{"compound": "titanium monoaluminide", "space_group": "P4/nmm, tetragonal", "system": "(1 0 0) face, 7.0 Å thin film", "method": "r2SCAN", "work function Φ [eV]": 3.5}
{"compound": "rubidium fluoride", "system": "thin (001)-oriented layer, approx. thickness 11 Å, Ag instead of the outermost Rb", "method": "r2SCAN", "valence band maximum below the vacuum level [eV]": 6.6}
{"compound": "SnSSe", "system": "As_Se in a sheet, 8.33% As-doped", "method": "HSE06", "remark": "doubtful: the k-mesh, or the interpolation on it, may be too coarse", "electron affinity [eV]": 5.9}
{"compound": "MgIn", "space_group": "P4/mmm, tetragonal", "system": "(1 1 0) face, 11.6 Å thin film", "method": "PW91", "DOS near EF (about ±0.2 eV) [states/eV per atom]": 0.493}
{"compound": "Li8H6O6BrCl", "space_group": "Pm, monoclinic", "method": "PBE", "electron band mass [m0]": 0.58}
{"compound": "Fe2Pt8CoNi5", "space_group": "I-42m, tetragonal", "method": "EAM (force field)", "K0 [GPa]": 209}
{"compound": "TaNbN2", "space_group": "P-6m2, hexagonal", "method": "LDA", "min. optical phonon freq. at Γ (imag. as negative) [cm^-1]": 186.8}
{"compound": "Pt5PdSi3", "space_group": "C2, monoclinic", "system": "(1 0 0) face, 12.3 Å thin film", "method": "PBE", "mean distance to the closest neighbouring atom [Å]": 2.440, "separation of the film's two opposite outermost atomic planes [Å]": 10.21, "shortest interatomic contact [Å]": 2.395}
{"compound": "Ni3Ga", "system": "thin (111)-oriented layer, with a thickness of about 8 Å", "method": "PBEsol", "remark": "doubtful", "DOS near EF (about ±0.2 eV) [states/eV per atom]": 1.022}
{"compound": "SnPtSSe3", "space_group": "Pm, monoclinic", "method": "MACE-MPA-0+D3(BJ) (machine-learned potential)", "G_Hill [GPa]": 21.12, "Young's modulus (Voigt–Reuss–Hill average) [GPa]": 54.40, "Hill-averaged Poisson ratio": 0.288}
{"compound": "InFe3O6", "space_group": "R3, rhombohedral", "system": "V_Fe (q = 0) (site 2 of 3), 40 atoms/cell", "method": "PBEsol", "mean outward NN displacement Δr around the defect [Å]": 0.195, "maximum change in position of a host atom [Å]": 0.257}
{"compound": "elemental silicon", "space_group": "C2/m, monoclinic", "system": "(0 0 1) face, hydrogen-terminated film, 4.7 Å thick", "method": "HSE06", "theoretical minimum direct band gap [eV]": 2.873, "experimental value": "bulk Si (phase not stated): smallest direct gap = 3.4 eV (4 K)"}
{"compound": "W2Re", "space_group": "Fmmm", "system": "(001) surface, 13.2 Å film", "method": "LDA", "γ_surf [J m⁻²]": 3.7}
{"compound": "Sc3AlN4", "space_group": "R-3m, rhombohedral", "system": "V_N (q = 0) (next to 6 Sc), 32 atoms/cell", "method": "PBEsol", "mean outward NN displacement Δr around the defect [Å]": 0.058, "maximum change in position of a host atom [Å]": 0.061}
{"compound": "InGa3Se4", "space_group": "P3m1, trigonal", "system": "Sn_Ga (site 3 of 3), 16.7% Sn-doped", "method": "PBE+D3(BJ)", "remark": "doubtful", "total spin moment per cell [Bohr magnetons]": 0.155, "largest single-site spin moment (m_max) [Bohr magnetons]": 0.020}
{"compound": "Pt3Al", "space_group": "I4/mcm, tetragonal", "method": "PBE", "remark": "doubtful: it includes the strain energy of another functional's geometry", "formation energy [eV per atom]": -0.7, "experimental value": "Pt3Al (P4/mbm): formation enthalpy = -280 kJ/mol (quoted from the de Boer 1988 and Pretorius 1991 compilations)"}
{"compound": "nickel trialuminide", "space_group": "C2/m, monoclinic", "system": "(0 1 0) face, 8.3 Å thin film", "method": "EAM (force field)", "γ_surf [J m⁻²]": 1.4}
{"compound": "RbLiS", "space_group": "P4/nmm", "system": "(100) surface, 8.7 Å film", "method": "PBEsol", "mean distance to the closest neighbouring atom [Å]": 2.665, "separation of the film's two opposite outermost atomic planes [Å]": 6.912, "shortest interatomic contact [Å]": 2.390}
{"compound": "HfTiCo2Sb2", "space_group": "R3m, rhombohedral", "system": "(11-20) face, 4.2 Å thin film", "method": "HSE06", "remark": "doubtful: the step to a band edge, which was taken from another method's bands, may not hold here", "electron affinity [eV]": 3.6}
{"compound": "Al7GaP4As4", "space_group": "Pmm2, orthorhombic", "method": "PBE", "length of lattice vector a [Å]": 7.949, "b lattice parameter [Å]": 7.950, "lattice constant c [Å]": 5.614}
{"compound": "LiCoF4", "space_group": "P21/c, monoclinic", "system": "(0 1 0) face, 4.8 Å thin film", "method": "WC", "remark": "not the ground state", "net magnetic moment μ [Bohr magnetons per atom]": 0.7}
{"compound": "CaCo2P2", "space_group": "I4/mmm, tetragonal", "system": "(1 0 0) face, 3.9 Å thin film", "method": "PBE", "γ_surf [J m⁻²]": 1.3}
{"compound": "B2PSb", "space_group": "P3m1, trigonal", "method": "PBE", "length of lattice vector a [Å]": 3.464, "lattice constant c [Å]": 5.764}
{"compound": "SnCSi6", "space_group": "P-42m, tetragonal", "system": "Cu_i (q = 0), 32 atoms per supercell, pure elements as reference", "method": "PBE+rVV10L", "remark": "doubtful: it includes the strain energy of another functional's geometry", "formation energy [eV]": 0.1}
{"compound": "ScGe2SbS5", "space_group": "P3m1, trigonal", "method": "LDA", "hole effective mass (harmonic mean over directions) [m0]": 1.287}
{"compound": "SrCaH4", "space_group": "Pmn21, orthorhombic", "system": "(1 0 0) face, 9.3 Å thin film", "method": "optB88-vdW", "electron affinity [eV]": 1.0}
{"compound": "α-quartz germanium(IV) oxide", "space_group": "P3221, trigonal", "system": "(0001) face, 15.2 Å thin film", "method": "HSE06@PBE", "theoretical band-gap energy [eV]": 5.4, "experimental value": "bulk GeO2 (hexagonal, quartz type, P3121): band gap = 6.6 eV"}
{"compound": "Bi3YLu2O9", "space_group": "P31m", "method": "PBE", "atomic volume [Å³/atom]": 14}
{"compound": "beta-salt of tartar", "system": "V_C (q = 0), 36 atoms/cell", "method": "r²SCAN+D4", "theoretical widest DOS gap near the Fermi level EF [eV]": 3.231, "theoretical HOMO-LUMO energy gap ΔEHL [eV]": 3.231}
{"compound": "copper", "system": "(3 1 1) face, 9.7 Å thin film", "method": "EAM (force field)", "γ_surf [J m⁻²]": 1.4, "experimental value": "Cu (Fm-3m): mean surface energy = 1.72 J/m² (at melting point)"}
{"compound": "elemental tin", "system": "thin (100)-oriented layer, approx. thickness 9 Å, Al instead of the outermost Sn", "method": "PBEsol", "DOS near EF (about ±0.2 eV) [states/eV per atom]": 0.509}
{"compound": "gallium monotelluride", "space_group": "R3m, rhombohedral", "system": "two-dimensional crystal, 2 ML", "method": "HSE06@PBE", "theoretical band-gap energy [eV]": 1.6, "experimental value": "GaTe (C2/m): band gap = 1.67 eV (nanostructure, 4 layers, room-temperature photoluminescence peak)"}